Calculated properties

PBE0 run on Zn2HfGeO6 [R3] finished: calculated electronic band gap = 5.72 eV
WC run on monoclinic SiGe₂N₄(010) slab [P2₁/m, #11], 6.0 Å thick finished: calculated electronic band gap = 1.42 eV
GLLB-SC run on orthorhombic Si₃C₂Ge [C222₁, #20] finished: calculated electronic band gap = 0.88 eV
PBE run on monoclinic ZrGe₂SiO₈ [Pm, #6] finished: calculated electronic band gap = 1.47 eV
HSE06@PBE run on alpha-GeSe finished: calculated electronic band gap = 1.14 eV; vs experimental value: band gap = 1.1 eV (orthorhombic, indirect)
LDA+SOC run on L12 ScPt₃ finished: calculated electronic band gap = 0.00 eV
PBEsol run on PtNi₂, thin (001)-oriented layer, ~12 Å thick ({110} of the parent cubic lattice), outermost Ni replaced by Cu finished: calculated electronic band gap = 0.00 eV
PBE+D3(BJ) run on rhombohedral MoSTe [R3m, #160], 2D sheet, 3-layer slab finished: calculated electronic band gap = 0.00 eV
vdW-DF-C09 run on HfSeTe [P3m1], sheet, 1 layer finished: calculated electronic band gap = 0.00 eV
LDA run on tetragonal WMoGeSi₃ [P4mm, #99] finished: calculated electronic band gap = 0.00 eV
PBE0@PBE run on 2H-MoTe2 [P63/mmc], sheet, 3 layers finished: calculated electronic band gap = 1.88 eV; vs experimental value: MoTe2 (P63/mmc): optical gap = 1.1 eV (monolayer, direct)
PBEsol run on monoclinic InGa₃PBi₂Sb [Cm, #8] finished: calculated electronic band gap = 0.00 eV
PBE0@PBE run on rutile SnO₂ [P4₂/mnm, #136] finished: calculated electronic band gap = 3.44 eV; vs experimental value: band gap = 3.5 eV (rutile)
PBEsol run on ScB₂, thin (112̄0)-oriented layer, ≈11 Å thick, Sc → Hf substitution at the outermost Sc sites finished: calculated electronic band gap = 0.00 eV
HSE06@PBE run on monoclinic In₂GaAl₂P₅(010) slab [Cm, #8], 6.0 Å thick finished: calculated electronic band gap = 1.33 eV
PBE run on monoclinic Pd₈Sn₃PbGe₄ [Cm, #8] finished: calculated electronic band gap = 0.00 eV
HSE06@PBE run on zinc-blende BN finished: calculated electronic band gap = 5.85 eV; vs experimental value: band gap = 6.4 eV (zincblende, 300 K)
GLLB-SC run on wurtzite CuI [P63mc] finished: calculated electronic band gap = 2.74 eV; vs experimental value: CuI (F-43m): band gap = 3.12 eV
PBE run on sanmartinite (ZnWO₄), (010) surface plane, 5.8 Å thick finished: calculated electronic band gap = 3.42 eV
LDA run on α-quartz SiO2 [P3221], (0001) surface, 9.1 Å film finished: calculated electronic band gap = 3.79 eV; vs experimental value: bulk SiO2 (quartz, P3121): band gap = 9.0 eV (approximate)
HSE06@PBE run on α-GeS, 2D sheet, thickness 1 layer finished: calculated electronic band gap = 2.42 eV; vs experimental value: GeS (Pnma): band gap = 1.6 eV (nanostructure, 60 layers, absorption edge)
HSE06@PBE run on cubic SnF₂ [Fm3̄m, #225] finished: calculated electronic band gap = 4.35 eV
PBEsol run on orthorhombic Sc₃TaO₇ [C222₁, #20] finished: calculated electronic band gap = 3.45 eV
RPBE run on trigonal CdZnS₂ [P3m1, #156] finished: calculated electronic band gap = 1.59 eV